Cd2 Pb2 S1 Te3 (space group P3m1, #156)
functional: LDA
mean electron mass: 0.43 electron masses

B4 N3 P1 (space group Cm, #8), -1.5% biaxial strain in (001), no Poisson relaxation
functional: GW (G0W0 from r²SCAN)
theoretical smallest direct gap: 2.077 eV

Hg3 I2 Sb2 (space group P-1, #2)
functional: r²SCAN+D3(BJ)
density of states within about 0.2 eV of the Fermi level: 0.062 states/eV per atom

cinnabar (mercury(II) sulfide) (space group P3221, #154)
functional: HSE06+D3(BJ)
lowest optical phonon at the zone centre (negative if imaginary): 33.02 cm⁻¹

Ga1 In1 Mg1 O4 (space group R3m, #160)
functional: r²SCAN
volume: 11.7 Å³ per atom

Ca4 S6 Sc1 Y1 (space group C2/m, #12)
functional: HSE06
density of states within about 0.4 eV of the Fermi level: 0.275 states/eV per atom

Ir4PdPt3 (space group I4/mmm)
functional: PBEsol
density of states within about 0.2 eV of the Fermi level: 1.353 states/eV per atom
shear modulus (Hill average): 143.7 GPa
Young's modulus (Hill average): 375.8 GPa
elastic constant C11: 500.7 GPa
elastic constant C12: 214.6 GPa
elastic constant C13: 260.9 GPa

C1 Gd3 Sc1 (space group Pm-3m, #221)
functional: HSE06
energy of formation: -0.01 eV per atom

Cd4ZnSeTe4 (space group I-4m2), -1.5% biaxial strain in the (001) plane
functional: HSE06
lowest optical phonon at the zone centre (negative if imaginary): 30.72 cm⁻¹

C2 Nb1 V2 (space group R-3m, #166)
functional: r²SCAN
volume: 11.1 Å³ per atom

Bi1 O12 Y6 (space group R-3, #148), uniaxially strained by -2.4% along [0001]
functional: r²SCAN
remark: without LO-TO splitting
top optical phonon: 649 cm⁻¹

Pb2Sn3HgTe6 (space group Cm)
functional: rVV10
density of states within about 0.4 eV of the Fermi level: 0.325 states/eV per atom

Co2CuAl3 (space group Cmmm)
functional: PET-OMat-S (machine-learned potential)
volume: 12.1 Å³ per atom

Ag2 Be1 S4 Si1 (space group I-4, #82)
functional: HSE06
remark: doubtful: it includes the strain energy of another functional's geometry
energy of formation: -0.66 eV per atom

F3 O4 Sb1 Sn3 (space group R3, #146)
functional: HSE06
remark: doubtful: it includes the strain energy of another functional's geometry
energy of formation: -1.62 eV per atom

Li2 Na1 Rb1 S2 (space group P4mm, #99)
functional: r²SCAN+D3(BJ)
energy of formation: -1.43 eV per atom

ordered Ge0.5Si0.5 (space group I4/mmm, #139)
functional: r²SCAN
volume: 17.6 Å³ per atom

ordered AlP0.2Sb0.8 (space group R3m, #160)
functional: PET-OMAD-S+D3(BJ) (machine-learned potential)
lowest optical phonon at the zone centre (negative if imaginary): 36.50 cm⁻¹
mean lattice thermal conductivity at 300 K: 19.84 W/(m K)
lattice thermal conductivity across the c axis at 300 K: 21.82 W/(m K)
mean lattice thermal conductivity at 300 K with a single isotope of each element: 20.09 W/(m K)

Al1 N3 Sc1 Y1 (space group P3m1, #156), uniaxially strained by +2% along [0001]
functional: PBEsol
theoretical smallest direct gap: 1.429 eV

Ca2CuO3 (space group Immm)
functional: PBEsol+U
volume: 12.1 Å³ per atom
expt.: volume = 12.56 Å³/atom (diffraction)

Ba3OSe2 (space group P-3m1)
functional: HSE06
energy of formation: -2.29 eV per atom

InGa3AlN5 (space group R3m), -1.6% biaxial strain in the (0001) plane
functional: HSE06
lowest optical phonon at the zone centre (negative if imaginary): 69.46 cm⁻¹

SbNbO4 (space group Cmc21), +1.6% biaxial strain in the (001) plane
functional: r²SCAN
remark: without LO-TO splitting
top optical phonon: 873 cm⁻¹

Al1 Ga2 N2 P1 (space group P3m1, #156)
functional: PET-MAD-S 1.6 (machine-learned potential)
volume: 13.6 Å³ per atom